First-principles data

SevenNet-0 (machine-learned potential) predicts that Ag3AuO2 (space group R-3m) (under 7.5 GPa) has a mean atomic volume of 16.3 Å^3/atom.

DFT (PBEsol) predicts that Mn3Co3Ga2N2 (space group Pmmm) (-3% biaxial strain in the (100) plane) has a total magnetic moment per atom of 0.16 μB/atom.

PBE+D3(BJ) gives Mo2Re2S5Se3 (space group Pm) (+1.6% uniaxial strain along [010]) a total energy per atom referenced to zero strain of 2.047 meV atom⁻¹ and a σ_uniaxial (tensile > 0) of 2.109 GPa.

vdW-DF-cx predicts that bcc Nb (under 4 GPa) has a mean atomic volume of 17.2 Å^3/atom. Measurements on Nb (Im-3m) at ambient pressure find a volume of 18.56 Å³/atom (diffraction).

MACE-MPA-0 (machine-learned potential) predicts that TiTaN2 (space group P-6) has an elastic stiffness constant C44 of 99.93 GPa.

DFT (PBEsol) predicts that AlInPAs (space group Pmm2) (+4.5% [100]/[001] shear strain) (remark: doubtful) has a CBM effective mass of 0.30 m_e.

DFT (PBE) predicts that MnPtNi2 (space group Pmm2) (-0.8% biaxial strain in the (010) plane) has a first-shell Pt bond distance (max.) of 2.741 angstrom and a strain along the (010) plane normal of 0.860 %.

DFT (PBE) predicts that ZrHfO4 (space group P-421m) has a computed energy gap of 3.70 eV.

GFN1-xTB (tight binding) gives In4PAs3 (space group Amm2) an energy difference ΔE with respect to the Pmm2 ordered configuration of 0.382 meV atom⁻¹.

MACE-MPA-0 (machine-learned potential) gives Pt2CoFe (space group Fm-3m) (remark: not the ground state; without LO-TO splitting) an ω_max(Γ) of 160 cm^-1.

DFT (PBEsol) gives Al3PAsSb (space group P3m1) a lowest optical phonon frequency at Γ (imaginary shown as negative) of 51.70 cm^-1.

LAK gives RuIr4Co3 (space group P2) a density of states N(E) averaged over approximately EF ± 0.2 eV of 0.826 states/eV per atom, a spin polarization near the Fermi level of -35.13 % and a largest local magnetic moment (spin contribution) of 2.329 μ_B.

DFT (PBE) predicts that Ga3Al3AsSb5 (space group P3m1) has a mean atomic volume of 29.4 Å^3/atom.

DFT (PBEsol) predicts that Hg2Li4SiGeO8 (space group Pm) has an enthalpy of formation of -1.81 eV/atom.

DFT (PBE) gives AlAg2Li (space group P4/mmm) (under biaxial strain of +1.5% in the (001) plane) a cell parameter a of 3.262 angstrom, a c-axis lattice parameter of 6.133 angstrom, a ρ_calc of 6.353 g/cm³, an average nearest-neighbour interatomic distance of 2.767 angstrom, a shortest Li–X distance (X in the first shell) of 2.764 angstrom and a first-shell Li bond distance (max.) of 2.764 angstrom.

LAK predicts that RbCdF3 (space group Pm-3m) has a CBM effective mass of 0.44 m_e.

optB86b-vdW predicts that CuRu2Ti (space group P4/mmm) (using the TiRu2Al cell parameters) has a computed energy gap of 0.00 eV.

DFT (PBEsol) gives D022 Al3Ti a ρλ figure of merit for basal-plane transport of 14.07 10⁻¹⁶ Ω m² and a ρλ along the c-axis of 15.14 10⁻¹⁶ Ω m².

PET-OMat-S (machine-learned potential) gives MnZnSb2 (space group P4/nmm) (remark: not the ground state; without LO-TO splitting) an ω_max(Γ) of 202 cm^-1.

r2SCAN0 gives orthorhombic perovskite TiCaO3 ([001] axis strained uniaxially by -1%) a computed energy gap of 4.96 eV. As measured, unstrained TiCaO3 (Pnma) has a band gap of 3.6 eV (approximate).

DFT (PBEsol) gives ZrC (space group P63/mmc) a ρ_calc of 5.687 g/cm³, an average nearest-neighbour interatomic distance of 2.228 angstrom, a cell parameter a of 3.859 angstrom, a c-axis lattice parameter of 4.674 angstrom and an average distance from the Zr site to its 4 nearest neighbors of 2.255 angstrom. Measurements on ZrC (B1 (NaCl), Fm-3m) find a density of 6.59 g/cm³.

PBE+D3 gives Zn3SeTe2 (space group Cmc21) (+4.5% (001) biaxial strain, out-of-plane dimension fixed) a total energy per atom referenced to zero strain of 38.30 meV atom⁻¹ and a mean in-plane stress σ∥ (positive = tensile) of 4.432 GPa.

GFN1-xTB (tight binding) gives nevskite (BiSe) (under biaxial strain of +0.5% in the (0001) plane) a mean atomic volume of 26.8 Å^3/atom. In the lab, unstrained BiSe (Fm-3m) shows a volume of 26.87 Å³/atom (diffraction).

DFT (PBEsol) gives ScLaO3 (space group P3m1) a mean atomic volume of 13.6 Å^3/atom. Measurements on ScLaO3 (Pnma) find a volume of 13.31 Å³/atom (diffraction).